Computed values

SrHfMoO6 (space group F-43m)
functional: PBE0@PBE
theoretical VBM–CBM gap: 3.78 eV

BaSe<sub>3</sub> (space group P-42<sub>1</sub>m)
functional: DFT (LDA)
atomic volume: 26.1 Å³ per atom
measured: volume 28.15 Å³/atom (diffraction)

FeK<sub>6</sub>O<sub>4</sub> (space group P6<sub>3</sub>mc)
functional: DFT-r2SCAN
largest single-site spin moment (m<sub>max</sub>): 3.900 μ_B

CuCo3 (space group P4/mmm)
functional: WC
magnetization M: 1.17 Bohr magnetons per atom

SnSi<sub>2</sub>O<sub>6</sub> (space group C222)
functional: DFT-PBEsol
remark: doubtful
hole eff. mass (directional harmonic avg.): 1.935 m_e

Li3Ag3PAs (space group P3m1), +1% uniaxial strain along [0001], other dimensions held
functional: DFT-PBE
mean density of states in a window of roughly ±0.2 eV centred on E<sub>F</sub>: 0.042 states/eV per atom

OsAs<sub>2</sub> (space group Pnnm), at the lattice parameters of FeAs<sub>2</sub>
functional: MACE-MPA-0+D3(BJ) (machine-learned potential)
K<sub>0</sub>: 390 GPa

ordered MoS<sub>1.5</sub>Se<sub>0.5</sub> (space group Pmm2), biaxially strained by +3.6% in the (010) plane
functional: GFN1-xTB (tight binding)
remark: doubtful: it relaxed to a cell whose proportions differ from the given one's by over 8%
m<sub>e</sub>*: 0.80 m_e